First-principles data

| Compound | Space group | System | Functional | Result | measured |
|---|---|---|---|---|---|
| ZrHfGe$_{2}$O$_{8}$ | No. 8 | - | MS2 | theoretical minimum direct band gap 4.430 eV | - |
| ScRu2GeP | I4mm | on the lattice of LaRu2GeP | LDA | DOS within ~0.2 eV of E$_{F}$ 0.433 states/eV per atom | - |
| Mg$_{4}$HfAg intermetallic | No. 123 | - | AM05+SOC | average volume per atom 20.4 Å3/atom | - |
| wurtzite-stannite CdCu$_{2}$SiSe$_{4}$ | - | uniaxially strained by -1% along [100] | PBEsol | total energy per atom referenced to zero strain 0.489 meV per atom; uniaxial stress (tension positive) -0.707 GPa | - |
| NaNiO$_{2}$ (sodium nickel oxide) | No. 14 | +1.5% [100]/[010] shear strain | PET-OMat-S (machine-learned potential) | lowest optical phonon frequency at Γ (imaginary shown as negative) 138.1 cm-1 | - |
| calcium lanthanum tantalum oxide (Ca$_{2}$LaTaO$_{6}$) | No. 148 | -0.8% (0001) biaxial strain | PBE0 | theoretical E$_{gap}$ 6.20 eV | - |
| wurtzite beryllium telluride | - | +0.75% (11$\bar{2}$0) biaxial strain | PBEsol | theoretical minimum direct band gap 2.724 eV | unstrained BeTe (F-43m): smallest direct gap = 4.1 eV (298 K) |
| SiC (silicon carbide) | No. 65 | external pressure of 2 GPa | PET-OMAD-S+D3(BJ) (machine-learned potential) | average volume per atom 13.8 Å3/atom | SiC (51-layer polytype, R3m) at ambient pressure: volume = 10.34 Å³/atom (diffraction) |